Calculations on GeSnO4 (space group Cmmm) (+3% uniaxial strain along [010], other dimensions held) with GGA-PBEsol yield a calculated E_gap of 0.72 eV.
Calculations on α-rhombohedral B (uniaxial strain ε = -0.75% along [1-100]) with DFT-LDA yield a calculated E_gap of 1.46 eV. Measurements on unstrained B (phase not stated) find a band gap of 1.55 eV (298 K).
With AM05, we obtain for tetragonal ZrMoN2 (space group P4/mmm) (same cell size and shape as HfZrN2) a calculated E_gap of 0.00 eV.
Calculations on orthorhombic TiSi3O8 (space group Cmmm) with LAK yield a calculated E_gap of 2.46 eV.
Calculations on griceite (LiF) (pressurized to 5 GPa) with HSE06@PBE yield a calculated E_gap of 12.18 eV. In experiments on LiF (Fm-3m) at ambient pressure, the band gap is 13.6 eV (direct).
With HSE03, we obtain for trigonal PbBr2 (space group P3m1) a calculated E_gap of 3.16 eV. In the lab, PbBr2 (Pnma) shows a band gap of 4.1 eV (8 K, two-photon excitation spectroscopy).
With GGA-PBEsol, we obtain for rhombohedral Nb2LiNaO6 (space group R3) a calculated E_gap of 3.15 eV.
With GGA-PBE, we obtain for rhombohedral GaInO2 (space group R3m) a calculated E_gap of 0.00 eV.
With SCAN, we obtain for trigonal Ge7Si (space group P3m1) a calculated E_gap of 0.00 eV.
Calculations on α-Ga2O3 with TASK yield a calculated E_gap of 4.72 eV. Experiment gives it a band gap of 5.1 eV (α, corundum).
Calculations on orthorhombic Cu3AgCo (space group Imm2) (-1.5% axial strain along [010] at fixed cross-section) with GGA-PBE yield a calculated E_gap of 0.00 eV.
Calculations on orthorhombic Hf3ZrSi8 (space group C222) with rSCAN yield a calculated E_gap of 0.00 eV.